RuPo2 (Pa-3) / r²SCAN / G 65 GPa / Young's modulus (Y) 160 GPa
tetragonal ZrNbSi (No. 139) / r²SCAN / G 64.9 GPa / Young's modulus (Y) 171 GPa
orthorhombic CaAl2ThO6 (No. 26) / r²SCAN / G 119 GPa / Young's modulus (Y) 296 GPa
tetragonal Rb6CdBr8F32 (No. 89) / r2SCAN+rVV10 / G 8.2 GPa / Young's modulus (Y) 22.2 GPa
orthorhombic CsUTaO6 (No. 62) / r²SCAN / G 50 GPa / Young's modulus (Y) 121 GPa
hexagonal lanthanum sesquioxide (No. 164) / r²SCAN / G 43 GPa / Young's modulus (Y) 115 GPa
tetragonal Tl4SiS4 (No. 82) / r2SCAN+rVV10 / G 9.2 GPa / Young's modulus (Y) 24.5 GPa
BaBeGeO4 (P3) / r²SCAN / G 27 GPa / Young's modulus (Y) 69.5 GPa
tetragonal HgBeF4 (No. 88) / r²SCAN / G 28 GPa / Young's modulus (Y) 78 GPa
rhombohedral RbBrF2 (No. 166) / r2SCAN+rVV10 / G 11.1 GPa / Young's modulus (Y) 29 GPa
orthorhombic ordered Sr0.5Ca0.5TiO3 (No. 40), no spin / r2SCAN+rVV10 / G 93.2 GPa / Young's modulus (Y) 235 GPa
Sr3CaSi2S8 (P1) / r²SCAN / G 18.9 GPa / Young's modulus (Y) 48 GPa
dirhodium trioxide(II) / r²SCAN / G 124 GPa / Young's modulus (Y) 320 GPa
cubic BAs (F-43m) / r²SCAN / G 137 GPa / Young's modulus (Y) 310 GPa [measured: shear modulus = 128 GPa (zinc blende, single crystal, from measured elastic constants), Young's modulus = 388 GPa (cubic, single crystal)]
BiNbO4 (C2/c) / r²SCAN / G 50 GPa / Young's modulus (Y) 134 GPa
cubic Nb12Ge3Sb (No. 202) / r²SCAN / G 67 GPa / Young's modulus (Y) 178 GPa